Calculated properties

| compound | space group | case | experiment | theory | remark | result |
|---|---|---|---|---|---|---|
| monoclinic Ni3CoSi4 | No. 6 | +3% [010] uniaxial strain, lateral dimensions fixed | - | r2SCAN+rVV10 | - | density of states within about 0.2 eV of the Fermi level 0.284 states/eV per atom |
| tetragonal NbZrHf2O8 | No. 115 | -1.2% biaxial strain parallel to (001) | - | PET-OMat-S (machine-learned potential) | - | energy relative to the unstrained cell 5.526 meV/atom; mean in-plane stress, positive in tension -6.680 GPa |
| delafossite AlCuO2 | No. 166 | +1.6% biaxial strain parallel to (0001) | unstrained AlCuO2 (R-3m): volume = 10.04 Å³/atom (diffraction) | PBEsol | - | volume 10.2 Å³/atom |
| cubic HfSr2GeO6 | No. 225 | - | - | revPBE | without LO-TO splitting | highest zone-center phonon frequency 787 cm-1 |
| Be12V | I4/mmm | - | - | PBEsol | - | volume 8.3 Å³/atom |
| H-LaBO3 | - | +1% [001] uniaxial strain | - | PBE+D3 | - | mean electron effective mass 2.68 m_e |
| cubic OsHf | No. 221 | -1% biaxial strain parallel to (111) | - | PBE | - | lowest optical phonon at the zone centre (negative if imaginary) 148.2 cm⁻¹ |
| orthorhombic TiZrPb2O6 | No. 44 | +0.75% shear, axes [001] and [010] | - | HSE03 | - | calculated smallest direct gap 3.968 eV |
| cubic Se | No. 221 | - | Se (phase not stated): bulk modulus = 9.1 GPa (298 K, isothermal) | CHGNet 0.3.0 (machine-learned potential) | - | bulk modulus 90 GPa |
| tetragonal InAgCs2Br6 | No. 123 | - | - | PBEsol | - | density of states within about 0.2 eV of the Fermi level 0.112 states/eV per atom |
| tetragonal Y2MgGe2 | No. 127 | - | - | PBE | - | volume 22.5 Å³/atom |
| orthorhombic CaCO3 | No. 62 | -2% [001] uniaxial strain | - | PBE | - | longest distance from Ca to its first shell of neighbours 2.399 Å; mean transverse strain 0.735 % |
| orthorhombic FeHgBaAs2 | No. 22 | - | - | PET-OMat-S (machine-learned potential) | - | bulk modulus 47 GPa |
| chalcopyrite MgSiP2 | I-42d | +1.6% uniaxial strain along [001] | - | PBEsol | without LO-TO splitting | highest zone-center phonon frequency 476 cm-1 |
| In3GaSb4 | Pmm2 | - | - | PBE | - | lowest optical phonon at the zone centre (negative if imaginary) -116.8 cm⁻¹ |
| Mg2CdZn5O8 | R3m | -0.75% biaxial strain in the (0001) plane | - | PBE | - | lattice constant a 3.272 Å; lattice constant c 65.68 Å; density 5.038 g/cm³; mean distance to the nearest neighbour 1.999 Å; shortest distance from Mg to its first shell of neighbours 1.984 Å; longest distance from Mg to its first shell of neighbours 2.005 Å |
| alpha-Si3N4 | - | - | volume = 10.49 Å³/atom (diffraction) | GFN1-xTB (tight binding) | - | volume 11.4 Å³/atom |
| orthorhombic WVO5 | No. 31 | - | - | PBEsol | - | net magnetic moment 0.11 μB/atom |
| rhombohedral Al5Ir | No. 167 | +0.8% biaxial strain parallel to (0001) | - | PBE | - | density of states within about 0.4 eV of the Fermi level 0.426 states/eV per atom |
| cubic TiAlSnLaO6 | No. 216 | - | - | PBE | - | mean electron effective mass 1.41 m_e |
| monoclinic Al3Ga2ScN6 | No. 8 | - | - | SCAN | - | calculated band gap 3.63 eV |
| orthorhombic GeSnSe4 | No. 74 | - | - | PBE | - | formation energy -0.20 eV/atom |
| rhombohedral CuNiMn2Sb2 | No. 160 | - | - | WC | - | density of states within about 0.2 eV of the Fermi level 0.393 states/eV per atom; spin polarisation near the Fermi level -4.44 %; largest spin moment on one atom 3.771 μB |
| orthorhombic NiTa2S5 | No. 63 | - | highest zone-centre phonon = 392.6 cm⁻¹ (orthorhombic layered, single crystal, Raman spectroscopy) | PBE+D3(BJ) | without LO-TO splitting | highest zone-center phonon frequency 398 cm-1 |